First-principles data

Nb4Rh4Ga2BiSb (space group I-4, tetragonal) | r2SCAN meta-GGA (remark: doubtful) | mean electron effective mass 0.24 m_e
VBiO5 (space group C2/c, monoclinic), +0.75% equibiaxial strain in (001) | GGA-PBEsol | energy relative to the unstrained cell 0.425 meV/atom | mean in-plane stress, positive in tension 0.578 GPa
CuBO2 (space group C2/m) | HSE06 hybrid DFT (remark: without LO-TO splitting) | highest zone-center phonon frequency 1265 cm-1
Cs2PtS2 (space group Immm, orthorhombic) | GGA-PBEsol | theoretical smallest direct gap 1.575 eV
HfW3 (space group P4/mmm, tetragonal), in the HfNb3 lattice | r2SCAN meta-GGA | phonon-limited resistivity at 300 K 19 μΩ cm
PdCoO2 delafossite, ε_[0001] = +1.5%, uniaxial | HSE12s | volume 10 Å³/atom
ordered Mg0.5Cd0.25Zn0.25Se0.5S0.5 (space group C2, monoclinic) | PET-OMAD-S (machine-learned potential) | bulk modulus 56 GPa
antiperovskite Sr3PbO, +2% (110) biaxial strain, out-of-plane dimension fixed | PET-OMAD-S (machine-learned potential) | lowest optical phonon at the zone centre (negative if imaginary) 60.32 cm⁻¹
PbCl4 (space group C2/c), at 3 GPa | B3PW91 | theoretical smallest direct gap 2.951 eV
Sc2CH2 (space group P-3m1) | DFT-LDA | elastic constant C33 241.2 GPa | elastic constant C44 87.22 GPa | Poisson's ratio (Hill average) 0.223 | longitudinal speed of sound in a polycrystal 8.841 km/s | transverse speed of sound in a polycrystal 5.278 km/s | elastic Debye temperature 802.7 K
ErFe2Si2 (space group I4/mmm, tetragonal), +1% equibiaxial strain in (001) | MS-B86bl | net magnetic moment 0.8 μB/atom
CsZn4P3 (space group P4/mmm, tetragonal), ε_[001] = +1.2%, uniaxial | r2SCAN meta-GGA | lattice constant a 4.050 Å | lattice constant c 10.55 Å | density 4.677 g/cm³ | mean distance to the nearest neighbour 2.585 Å | shortest distance from Zn to its first shell of neighbours 2.393 Å | longest distance from Zn to its first shell of neighbours 2.570 Å; vs observed: unstrained CsZn4P3 (P4/mmm): a = 4.085, c = 10.333 Å (200 K, diffraction)
ordered Cs0.5Li0.5CuBr2 (space group I222, orthorhombic) | mBEEF | volume 34 Å³/atom
InZrCu4 (space group F-43m, cubic) | r2SCAN meta-GGA | volume 15 Å³/atom
RbAuI2 (space group P63/mmc, hexagonal) | PET-OMAD-S (machine-learned potential) | shear modulus (Hill average) 2.67 GPa | Young's modulus (Hill average) 7.37 GPa | elastic constant C11 12.20 GPa | elastic constant C12 9.16 GPa | elastic constant C13 8.57 GPa | elastic constant C33 18.75 GPa
ordered In0.2Ga0.8Sb0.6P0.4 (space group Imm2, orthorhombic) | GGA-PBEsol | longitudinal speed of sound in a polycrystal 4.443 km/s | transverse speed of sound in a polycrystal 2.531 km/s | elastic Debye temperature 282.9 K
Ta2Si (space group P-3m1), -1% biaxial strain in the (10-10) plane | MACE-MPA-0 (machine-learned potential) | energy relative to the unstrained cell 2.038 meV/atom | mean in-plane stress, positive in tension -2.002 GPa
Hf2TiSe6 (space group R-3, rhombohedral) | r²SCAN+rVV10 | theoretical band gap 0.3 eV
PbBiVO5 (space group P-1), -1% uniaxial strain along [001] | GGA-PBEsol (remark: without LO-TO splitting) | highest zone-center phonon frequency 851 cm-1
Mg4CdO5 (space group C2/m) | SG4 (remark: doubtful) | hole mass (harmonic mean over directions) 1.952 m_e
Ba2OsInO6 (space group Fm-3m) | MACE-MPA-0 (machine-learned potential) (remark: not the ground state) | lowest optical phonon at the zone centre (negative if imaginary) -32.94 cm⁻¹
barium metatantalate (space group P4/mmm, tetragonal) | GAM | volume 14 Å³/atom
RbNa2YCl6 (space group R3, rhombohedral) | PET-OMAD-S (machine-learned potential) (remark: without LO-TO splitting) | highest zone-center phonon frequency 260 cm-1
AgAuGa4 (space group P4/mmm, tetragonal) | HSE06 hybrid DFT | density of states within about 0.4 eV of the Fermi level 0.267 states/eV per atom
Ca2Mg2AsS2Cl (space group Imm2, orthorhombic) | HSE06 hybrid DFT | volume 22 Å³/atom
HfZrCB (space group P4/mmm, tetragonal) | r2SCAN meta-GGA | elastic constant C13 94.73 GPa | elastic constant C33 413.2 GPa | elastic constant C44 116.0 GPa | Poisson's ratio (Hill average) 0.233 | longitudinal speed of sound in a polycrystal 6.476 km/s | transverse speed of sound in a polycrystal 3.820 km/s
TaCuAl (space group Imma, orthorhombic) | r²SCAN+D3(BJ) | density of states within about 0.4 eV of the Fermi level 0.527 states/eV per atom
W4Ag (space group I4/mmm, tetragonal) | r²SCAN+SOC | formation energy 0.5 eV/atom
Mg2CoAl3 (space group P63/mmc, hexagonal) | TASK | density of states within about 0.4 eV of the Fermi level 0.467 states/eV per atom
K2CaTiS4 (space group P2/m, monoclinic) | r²SCAN+D3(BJ)-ATM | theoretical smallest direct gap 0.671 eV
AcCuSeO6 (space group P312) | GGA-PBEsol (remark: doubtful) | hole mass (harmonic mean over directions) 4.900 m_e
MgInBr2Cl (space group P4/mmm), +3% uniaxial strain along [110] | GGA-PBEsol | lowest optical phonon at the zone centre (negative if imaginary) -32.98 cm⁻¹